When unstrained Al4CO4 (Cmc21) is measured, the volume is 12.46 Å³/atom (diffraction). At the DFT (PBEsol) level, aluminum tetraoxycarbide (Al4CO4) (space group No. 36) (-0.5% biaxial strain in the (001) plane) shows a cell volume per atom of 12 Å³ per atom.

At the r2SCAN meta-GGA level, MgBeGeSiAs4 (space group No. 82) (on the lattice of MnBeGeSiAs4) shows a lowest zone-center optical phonon frequency (negative if imaginary) of 93.05 cm⁻¹.

At the PBEsol+D3(BJ) level, CsKO (space group No. 160) (remark: doubtful: it includes the strain energy of another functional's geometry) shows a formation energy of -1.2 eV/atom.

At the MACE-MPA-0 (machine-learned potential) level, Zn2LaCu (space group No. 216) shows a cell volume per atom of 20 Å³ per atom.